orthorhombic PtSi (space group Pnma, no. 62), +3% biaxial strain parallel to (100), zero out-of-plane strain; DFT (PBEsol); mean distance to the nearest neighbour 2.431 Å; shortest distance from Pt to its first shell of neighbours 2.431 Å; longest distance from Pt to its first shell of neighbours 3.015 Å
1T-PtSe2 (space group P-3m1), at 2 GPa; r2SCAN+rVV10; volume 20.0 Å³/atom; vs experiment: PtSe2 (P-3m1) at ambient pressure: volume = 20.18 Å³/atom (diffraction)